With DFT-PBEsol, we obtain for WPtCu [P4/nmm] (-2% biaxial strain in the (110) plane) (remark: without LO-TO splitting) a highest optical phonon frequency at Γ of 252 cm-1. Calculations on Zr3MoRh2 [P4/mmm, tetragonal] with DFT-PBEsol yield a single-crystal elastic constant C33 of 278.2 GPa, a single-crystal elastic constant C44 of 43.30 GPa, an orientationally averaged unscreened plasma frequency of 4.347 eV, a free-carrier plasma energy in the ab plane of 4.492 eV, a Drude plasma frequency for light polarized along c of 4.042 eV and a directionally averaged resistivity–mean free path product of 11.90 10⁻¹⁶ Ω m². With DFT-r2SCAN, we obtain for CaZr2Ir2 [I4/mmm, tetragonal] (remark: without LO-TO splitting) a highest optical phonon frequency at Γ of 234 cm-1. Calculations on AlFeO3 [Amm2, orthorhombic] with DFT-HSE06 (remark: not the ground state; doubtful; without LO-TO splitting) yield a highest optical phonon frequency at Γ of 744 cm-1. With LAK, we obtain for Ca6S5Se [C2/m, monoclinic] (-2% uniaxial strain parallel to [100]) a calculated Eg^dir of 3.535 eV. Calculations on wurtzite GaAs with DFT-HSE06 (remark: without LO-TO splitting) yield a highest optical phonon frequency at Γ of 269 cm-1. In the lab, GaAs (P63mc) shows a highest zone-centre phonon of 267 cm⁻¹ (nanostructure, Raman scattering at room temperature). Calculations on Hg4SSeTe2 [I-42m, tetragonal] with PET-OMat-S+D3(BJ) (machine-learned potential) yield a single-crystal elastic constant C44 of 7.22 GPa, a ν (Hill average) of 0.409, a speed of sound (longitudinal, polycrystalline) of 2.683 km/s, an isotropic aggregate VS of 1.053 km/s and an elastic-constant Debye temperature TD of 112.7 K. Calculations on Ni5Ge [C2/m, monoclinic] with AM05 yield a net magnetic moment μ of 0.11 Bohr magnetons per atom. Calculations on Cs2CaH2F2 [I4/mmm, tetragonal] (external pressure of 4 GPa) with DFT-r2SCAN yield an a of 4.398 angstrom, a c-axis length of 14.49 angstrom, a theoretical density of 4.098 g cm⁻³, a mean NN distance of 2.396 angstrom, a shortest Ca nearest-neighbour distance of 2.199 angstrom and a longest Ca–neighbour distance in the first coordination sphere of 2.227 angstrom. Calculations on ordered MgS0.5Se0.5 [P-4m2, tetragonal] with MN12-SX yield a calculated Eg^dir of 1.728 eV. Calculations on CaAgSbO4 [I-4, tetragonal] with DFT-r2SCAN yield a ΔHf of -1.56 eV/atom. Calculations on ZrNbFe2 [P4/mmm, tetragonal] with rSCAN (remark: doubtful: it includes the strain energy of another functional's geometry) yield a ΔHf of 0.00 eV/atom.